LC-ωPBE run on ZnTe (F-43m), on the r2SCAN+rVV10 structure finished: theoretical band gap = 6.73 eV; vs experiment: band gap = 2.26 eV
CAM-B3LYP run on AlSb (F-43m), on the r2SCAN+rVV10 structure finished: theoretical band gap = 4.29 eV; vs experiment: band gap = 1.63 eV (300 K)
r²SCAN0 run on KSbSe2 (P-1), on the r2SCAN+rVV10 structure finished: theoretical band gap = 2.90 eV
r²SCANh run on Cs2Hg3S4 (Ibam), on the r2SCAN+rVV10 structure finished: theoretical band gap = 2.91 eV; vs experiment: optical gap = 2.8 eV (roughly, at an unstated temperature)